First-principles data

According to LAK, Si<sub>N</sub> in orthorhombic LiH<sub>2</sub>N (Fddd, no. 70) (doped with 12.5% silicon) has a M<sub>tot</sub> per cell of 1 Bohr magnetons and a maximum local spin moment of 0.258 Bohr magnetons. According to PBEsol, P substituting for Te (next to 1 Cd and 3 Mn) in CdMnTe2 (Cm) (1 in 16) (remark: doubtful) has a M<sub>tot</sub> per cell of 0.118 Bohr magnetons and a maximum local spin moment of 4.066 Bohr magnetons. According to PBEsol, orthorhombic Sr<sub>3</sub>SnTi<sub>2</sub>O<sub>9</sub> (Cmmm, no. 65) has a unit cell dimension a of 5.584 angstrom, a b lattice parameter of 16.76 angstrom, a c-axis length of 3.962 angstrom, a density of 5.564 g/cm³, an average nearest-neighbor distance ⟨d<sub>NN</sub>⟩ of 2.099 angstrom and an avg. distance from Ti to its 6 NNs of 1.956 angstrom. According to PBE, As<sub>Se</sub> in trigonal Sn<sub>2</sub>CdSeTe<sub>2</sub> (P3m1, no. 156) (1/4 substitution) (remark: doubtful: it includes the strain energy of another functional's geometry) has a substitution energy of 1.09 eV. At the LDA level, neutral Vac<sub>Re</sub> in tetragonal WReO<sub>6</sub> (P4/mmm, no. 123) (32-atom cell, chemical potentials of the pure elements) (remark: doubtful) shows an E<sub>form</sub> of 14.62 eV. At the PBEsol level, the (110) surface plane of cubic lanthanum monoxide (Fm-3m, no. 225) (7.2 Å thick film) shows an electronic density of states near the Fermi level (within about 0.2 eV) of 0.785 states/eV per atom. According to vdW-DF-cx, Nb<sub>Mo</sub> (next to 6 S) in hexagonal MoSSe (P-6m2, no. 187) (1/8 substitution) (remark: doubtful: it includes the strain energy of another functional's geometry) has a substitution energy of -0.85 eV. According to PET-MAD-S 1.6 (machine-learned potential), neutral C<sub>i</sub> in hexagonal TaSiC<sub>2</sub> (P6<sub>3</sub>mc, no. 186) (32-atom cell, chemical potentials of the pure elements) has an E<sub>form</sub> of 3.01 eV. According to PBE, In<sub>Zn</sub> in zinc-blende ZnS (1/16 substitution) has a M<sub>tot</sub> per cell of 0.926 Bohr magnetons and a maximum local spin moment of 0.163 Bohr magnetons. According to PBEsol, the (100) surface of FeMoSi2 (P21) (13.9 Å film) has a magnetic moment per atom of 0.20 μ_B/atom. At the WC level, N<sub>O</sub> (site 4 of 4) in orthorhombic magnesium ditantalate (Pmn2<sub>1</sub>, no. 31) (1/24 substitution) shows a computed widest DOS gap near the Fermi level E<sub>F</sub> of 1.698 eV and a computed energy of the lowest unoccupied state relative to the highest occupied state of 0.553 eV. Measurements on MgTa2O6 (P42/mnm) find an optical gap of 4.28 eV (at an unstated temperature, from the absorption edge in transmission, on a single crystal). According to SevenNet-l3i5 (machine-learned potential), the (010) surface plane of monoclinic TaNbAsP (Pc, no. 7) (9.6 Å thick film) has a surface energy per unit area of 1.52 J/m². According to r²SCAN, the (11-20) surface plane of trigonal MnZnS<sub>2</sub> (P3m1, no. 156) (3.8 Å thick film) (remark: not the ground state) has an average nearest-neighbor distance ⟨d<sub>NN</sub>⟩ of 2.278 angstrom, a distance between the top and bottom atomic planes of the slab of 2.313 angstrom and a minimum atomic pair distance r<sub>min</sub> of 2.255 angstrom. At the PBE level, the (010) surface of ZrTiNbN3 (Imm2) (6.6 Å film) shows a WF of 2.69 eV. According to r²SCAN, hexagonal tungsten monocarbide has an electronic density of states near the Fermi level (within about 0.4 eV) of 0.146 states/eV per atom. At the PBE level, the (11-20) surface plane of trigonal TiTaNbC<sub>3</sub> (P3m1, no. 156) (9.3 Å thick film) shows a WF of 3.83 eV.